We ran GGA-PBE on FeNi [Pm-3m] (remark: without LO-TO splitting) and found that its top zone-centre optical mode is 200 cm⁻¹.
We ran GGA-PBEsol on gamma-silicon nitride [Fd-3m] (remark: without LO-TO splitting) and found that its top zone-centre optical mode is 953 cm⁻¹. In the lab, Si3N4 (P63/m) shows a highest zone-centre phonon of 1047 cm⁻¹ (Raman).
When delta-niobium mononitride (pressurized to 9 GPa) is calculated with AM05 (remark: without LO-TO splitting), the top zone-centre optical mode is 435 cm⁻¹.
We ran PET-OMAD-S (machine-learned potential) on a nanosheet of GeBi<sub>2</sub>Te<sub>4</sub> (biaxial strain ε<sub>∥</sub> = +0.5%) (remark: without LO-TO splitting) and found that its top zone-centre optical mode is 171 cm⁻¹.
When In6CrO12 [R-3] is calculated with CHGNet 0.3.0 (machine-learned potential) (remark: without LO-TO splitting), the top zone-centre optical mode is 550 cm⁻¹.
When NiSi [F-43m] (at 12 GPa) is calculated with RPBE (remark: without LO-TO splitting), the top zone-centre optical mode is 414 cm⁻¹. When NiSi (Pnma) is measured, the highest zone-centre phonon is 398 cm⁻¹ (film, Raman scattering at room temperature).
When C15 V<sub>2</sub>Zr [Fd-3m] (+1.2% (001) biaxial strain) is calculated with MACE-MPA-0 (machine-learned potential) (remark: without LO-TO splitting), the top zone-centre optical mode is 143 cm⁻¹.
When MgB<sub>2</sub>ZrO<sub>6</sub> [R-3] is calculated with MACE-MPA-0 (machine-learned potential) (remark: without LO-TO splitting), the top zone-centre optical mode is 1180 cm⁻¹.
We ran PET-OMAD-S (machine-learned potential) on orthorhombic dicalcium silicide (+5.4% shear deformation between [100] and [010]) (remark: without LO-TO splitting) and found that its top zone-centre optical mode is 267 cm⁻¹.
We ran SCAN on GaAl<sub>3</sub>N<sub>4</sub> [Pm-3m] (pressurized to 16 GPa) (remark: doubtful; without LO-TO splitting) and found that its top zone-centre optical mode is 792 cm⁻¹.
When CuPbCs<sub>2</sub>Br<sub>6</sub> [Fm-3m] is calculated with PET-OMat-S (machine-learned potential) (remark: without LO-TO splitting), the top zone-centre optical mode is 153 cm⁻¹.
We ran MACE-MPA-0 (machine-learned potential) on CaSrO<sub>2</sub> [P-6m2] (remark: without LO-TO splitting) and found that its top zone-centre optical mode is 467 cm⁻¹.
We ran PET-OMat-S (machine-learned potential) on SnCe<sub>3</sub> [Pm-3m] (same cell size and shape as La<sub>3</sub>Sn) (remark: without LO-TO splitting) and found that its top zone-centre optical mode is 94 cm⁻¹.
We ran GGA-PBE on InCu<sub>2</sub>GaO<sub>4</sub> [P2/m] (remark: without LO-TO splitting) and found that its top zone-centre optical mode is 648 cm⁻¹.
We ran PET-MAD-S 1.6 (machine-learned potential) on PtHfSi<sub>2</sub> [Pmn2<sub>1</sub>] (remark: without LO-TO splitting) and found that its top zone-centre optical mode is 373 cm⁻¹.
When a sheet of InSe (+2% biaxial strain in its plane) is calculated with PET-OMat-S (machine-learned potential) (remark: without LO-TO splitting), the top zone-centre optical mode is 207 cm⁻¹.
We ran RPBE+D3 on zinc-blende GaAs [F-43m] (remark: without LO-TO splitting) and found that its top zone-centre optical mode is 257 cm⁻¹. When it is measured, the highest zone-centre phonon is 269.1 cm⁻¹ (polycrystal, 295 K, micro-Raman).
When Sn<sub>3</sub>Zr<sub>3</sub>N<sub>8</sub> [Imm2] is calculated with PET-MAD-S 1.6 (machine-learned potential) (remark: without LO-TO splitting), the top zone-centre optical mode is 793 cm⁻¹.
When sodium hydride [Fm-3m] is calculated with GGA-PBEsol (remark: doubtful; without LO-TO splitting), the top zone-centre optical mode is 522 cm⁻¹. Experiment gives it a highest zone-centre phonon of 500.3 cm⁻¹ (powder, zone-centre TO phonon).
We ran PET-OMAD-S (machine-learned potential) on Zn4Se3Te [Cm] (remark: without LO-TO splitting) and found that its top zone-centre optical mode is 221 cm⁻¹.
When Ga2AlAs3 [Imm2] is calculated with GGA-PBEsol (remark: without LO-TO splitting), the top zone-centre optical mode is 356 cm⁻¹.
We ran GFN1-xTB (tight binding) on rock-salt titanium mononitride ([111] axis strained by +1.5%, remaining dimensions unchanged) (remark: without LO-TO splitting) and found that its top zone-centre optical mode is 270 cm⁻¹.
When a nanosheet of WPI (biaxial strain ε<sub>∥</sub> = -3%) is calculated with MACE-MPA-0 (machine-learned potential) (remark: without LO-TO splitting), the top zone-centre optical mode is 271 cm⁻¹.
When Ga<sub>2</sub>InScO<sub>6</sub> [P-3m1] is calculated with SevenNet-l3i5+D3(BJ) (machine-learned potential) (remark: without LO-TO splitting), the top zone-centre optical mode is 644 cm⁻¹.